Simulation summary

## beta-SnTe
PET-OMat-S (machine-learned potential) results
volume: 32.8 Å^3/atom
expt.: volume 31.11 Å³/atom (diffraction)

## Cr6CdGe (Pm-3)
LAK results
volume: 13.1 Å^3/atom

## Sr2HfSnO6 (I4/m)
DFT (r2SCAN) results
volume: 13.5 Å^3/atom

## AgAlSeS (I2_12_12_1)
DFT-PBEsol results
volume: 22.3 Å^3/atom

## CdTe
DFT-PBEsol results
volume: 33.8 Å^3/atom
expt.: volume 34.01 Å³/atom (diffraction)

## GaAlP2 (I-42d)
r2SCAN+D3(BJ) results
volume: 20.2 Å^3/atom

## ZrHf2O6 (C222)
DFT-PBE results
volume: 25.3 Å^3/atom

## MgZnO2 (R-3m)
DFT (r2SCAN) results
volume: 9.5 Å^3/atom